compound  symmetry  case  method  result  measured
A15 niobium-germanium  -  point defect Sc_Ge, 12.5% Sc  r²SCAN  a-axis length 5.167 Å; average distance from the impurity site to the 12 nearest atoms 2.951 Å; volume change per atom 1.155 %  -
corundum V2O3  R-3c  -  PBEsol  a-axis length 4.775 Å; length of lattice vector c 14.23 Å  a = 4.955 Å (corundum)
tetragonal ordered Si0.5Sn0.5  I-4, #82  point defect As_Si (next to 4 Si), 1 in 15  r²SCAN  a-axis length 9.503 Å; length of lattice vector c 6.006 Å; average distance from the impurity site to the 4 nearest atoms 2.472 Å; volume change per atom 0.907 %  -
tetragonal Ca2Mg5As3N2  I4/mmm, #139  point defect Si_As (12-fold site), 1 in 12  r²SCAN  a-axis length 4.222 Å; length of lattice vector c 23.62 Å; average distance from the impurity site to the 12 nearest atoms 3.070 Å; volume change per atom 0.229 %  -
tetragonal Na2NiH4  I4/mmm, #139  -  r²SCAN  a-axis length 3.444 Å; length of lattice vector c 11.33 Å  -
chalcopyrite silver thiogallate  I-42d, #122  point defect Au_Ag, 1 in 8  r²SCAN  a-axis length 5.737 Å; length of lattice vector c 10.43 Å; average distance from the impurity site to the 4 nearest atoms 2.525 Å; volume change per atom -0.245 %  -
orthorhombic CdSnGe2O7  Imma, #74  point defect Cu_Cd, 1 in 4  HSE06  a-axis length 6.628 Å; lattice parameter b 7.033 Å; length of lattice vector c 9.795 Å; volume change per atom -1.234 %  -
rhombohedral Fe3Co2Ga3  R3m, #160  -  PBEsol  a-axis length 3.995 Å; length of lattice vector c 19.67 Å  -
tetragonal HfTi2NbN4  P4mm, #99  point defect C_N (next to 1 Hf, 4 Nb and 1 Ti), 1 in 16  r²SCAN  a-axis length 3.099 Å; length of lattice vector c 8.733 Å; average distance from the impurity site to the 6 nearest atoms 2.152 Å; volume change per atom 0.508 %  -
chalcopyrite cadmium tin phosphide  I-42d, #122  point defect Se_Cd, 12.5% Se  PBEsol  a-axis length 5.922 Å; length of lattice vector c 11.49 Å; average distance from the impurity site to the 4 nearest atoms 2.675 Å; volume change per atom 0.479 %  -
monoclinic ordered In0.75Ga0.25As  Cm, #8  -  r²SCAN  a-axis length 7.351 Å; lattice parameter b 4.244 Å; length of lattice vector c 27.88 Å  -
NaSO4  P-1  -  HSE06  a-axis length 4.876 Å; lattice parameter b 5.715 Å; length of lattice vector c 6.079 Å; volumetric mass density 2.496 g/cm³; mean nearest-neighbour distance 1.595 Å; minimum interatomic distance 1.438 Å  a = 4.78, b = 5.575, c = 6.091 Å (single crystal, 150 K, single-crystal X-ray diffraction, on the paper's own axes), density = 2.4 g/cm³ (298 K)